hexagonal BeLa<sub>2</sub>Sb<sub>2</sub>Te [No. 187], at 6 GPa; r2SCAN+SOC (remark: doubtful: the gap is so narrow that the bands may be inverted); electron effective mass: 0.47 m0
cubic CuSe [No. 216]; r²SCAN; c<sub>44</sub>: 18.99 GPa; Poisson's ratio (Hill): 0.427; polycrystalline longitudinal sound velocity: 3.993 km/s; v<sub>t</sub> (polycrystal): 1.426 km/s; θ<sub>D</sub>^el: 177.3 K
tetragonal Y<sub>2</sub>CoIn<sub>8</sub> [No. 123]; SevenNet-0 (machine-learned potential); atomic volume: 23.7 Å³/atom
cubic HgTe [No. 216]; AM05; shear modulus (VRH average): 14.50 GPa; modulus of elasticity (Hill average): 38.69 GPa; c<sub>11</sub>: 49.80 GPa; c<sub>12</sub>: 33.41 GPa; c<sub>44</sub>: 21.25 GPa; Poisson's ratio (Hill): 0.334 [lab value: shear modulus 14.7 GPa, Young's modulus 39.4 GPa (290 K, Hill average from single-crystal stiffnesses), C11 54.8 GPa (zincblende, 290 K), C12 38.1 GPa (zincblende, 290 K), C44 20.4 GPa (single crystal, 290 K), Poisson's ratio 0.35 (290 K, Hill average from single-crystal stiffnesses)]
orthorhombic MnIr<sub>2</sub>Au [No. 25], on the lattice of MnCo2Au; LDA; D(E) averaged from about 0.2 eV below to about 0.2 eV above E<sub>F</sub>: 1.044 states/eV per atom; Fermi-surface average of v<sub>F</sub>: 1.951 10⁵ m/s; spin polarization near E<sub>F</sub>: 1.59 %; largest local spin magnetic moment μ<sub>spin</sub>: 2.957 μB
monoclinic ordered In<sub>0.25</sub>Ga<sub>0.75</sub>Se [No. 8]; PBE+D3(BJ); atomic volume: 25.7 Å³/atom
BiSb<sub>3</sub>Te<sub>6</sub>, two-dimensional (2D) nanosheet, +0.5% biaxial strain in its plane; PBE+D3(BJ); strain-induced change in total energy: 0.395 meV atom⁻¹; average in-plane stress σ<sub>2D</sub> (+ tensile, − compressive): 0.389 N/m
orthorhombic InAl<sub>2</sub>BN<sub>4</sub> [No. 38]; PBEsol+D3(BJ) (remark: doubtful: it includes the strain energy of another functional's geometry); formation enthalpy: -0.12 eV/atom